Calculated properties

r²SCAN+rVV10 run on MgZn8As2Se4S2 (space group Imm2) finished: formation energy = -0.7 eV per atom
DFT (r2SCAN) run on SrNpO4 (space group Cmmm) finished: average volume per atom = 16 Å³ per atom
r²SCAN+rVV10 run on Ba3Bi3Sc (space group Cmce), (001) surface finished: E_vac − E_VBM = 3.4 eV
DFT (r2SCAN) run on hexagonal dimanganese phosphide finished: formation energy = -0.5 eV per atom
DFT (r2SCAN) run on ScZrAl19B42 (space group Pm) finished: average volume per atom = 9 Å³ per atom
DFT (r2SCAN) run on Fe6MnSi (space group Pm-3), (221) surface finished: E_surf = 2.2 J m⁻²
DFT (r2SCAN) run on CScTi (space group F-43m) finished: compression modulus = 111 GPa
DFT (r2SCAN) run on GaSe3Y4 (space group Pm-3m), (100) surface finished: E_surf = 0.7 J m⁻²
hybrid DFT (HSE06) run on β-hafnium nitride bromide finished: calculated minimum vertical gap between the valence and conduction bands = 3.49 eV, calculated band gap including spin-orbit coupling = 2.76 eV
hybrid DFT (HSE06) run on AsO6PtY (space group P-31c) finished: calculated energy band gap = 4.3 eV
DFT (r2SCAN) run on NbFeBeAl (space group F-43m) finished: ρ_calc = 6.17 g/cm³, energy above the convex hull of competing phases = 106 meV atom⁻¹, cohesive energy = 4.83 eV per atom
DFT (r2SCAN) run on Ba9W7O27 (space group R-3m) (remark: the magnetic order is undecided) finished: maximum magnetic moment on an individual atom = 0.31 Bohr magnetons, magnetic polarization J = 0.02 T, abs((N_↑ − N_↓)/(N_↑ + N_↓)) at E_F = 12 %
DFT (r2SCAN) run on Co11Fe7 (space group Cmmm) finished: ρ_calc = 8.47 g/cm³, energy above the convex hull of competing phases = 5 meV atom⁻¹, cohesive energy = 4.87 eV per atom, density of states at the Fermi level = 0.48 per eV per atom
DFT (r2SCAN) run on Ga16NiO40Sn6Ti (space group P1), (021) surface, nonmagnetic calculation (remark: may be polar) finished: E_surf = 1.1 J m⁻²
DFT (r2SCAN) run on TlSe-type thallium indium disulfide finished: rigidity modulus = 13 GPa, modulus of elasticity = 34 GPa
DD-RSH-CAM run on Al2BN3 (space group Cmc21) finished: calculated smallest vertical gap relative to the band gap E_g, both from DD-RSH-CAM = 0.15 eV
r²SCAN+rVV10 run on Ti5Fe2Ru8Sn2Si3 (space group C2/m), (42-1) surface, no spin finished: vacuum work function = 4.5 eV
DFT (PBEsol) run on C2PbSi (space group P3m1) finished: net spin moment = 0.0 μB/atom
r²SCAN+rVV10 run on CsCuS2SeTi (space group P2_1) finished: equilibrium crystal shape (ECS) flatness = 1.19, area fraction of the dominant facet family in the Wulff shape = 30 %, average surface energy of the equilibrium crystal shape = 0.29 J m⁻², formation energy of a 5 nm nanoparticle = -1.199 eV per atom
r²SCAN+rVV10 run on BCuS2 (space group Pna2_1), (010) surface finished: E_vac − E_VBM = 5.6 eV
r²SCAN+rVV10 run on CaCs4H4S (space group I4/m), (110) surface finished: E_surf = 0.2 J m⁻²
DFT (r2SCAN) run on Cu2SO4 (space group Fddd) finished: formation energy = -1.0 eV per atom; vs lab value: formation enthalpy = -748 kJ/mol (298.15 K)
DFT (PBEsol) run on PdZrTe (space group P4/nmm), (001) surface finished: E_surf = 0.5 J m⁻²
r²SCAN+rVV10, harmonic run on Bi2MoO6 (space group P21) finished: lowest Γ-point optical phonon frequency (r2SCAN, negative if imaginary) = 42 cm^-1, maximum Γ-point phonon frequency ω_max (r²SCAN, no non-analytic term correction) = 904 cm^-1, lowest phonon frequency at cell-doubling wave vectors from r2SCAN (negative values denote imaginary modes) = 22 cm^-1, wavenumber of the largest imaginary mode at the r²SCAN level (written as negative, 0 if absent) = 0 cm^-1, highest lattice vibrational frequency from the r2SCAN meta-GGA = 914 cm^-1, centre of gravity of the r²SCAN vibrational density of states = 315 cm^-1; vs lab value: Bi2MoO6 (gamma, Pca21): highest zone-centre phonon = 853 cm⁻¹ (powder, Raman)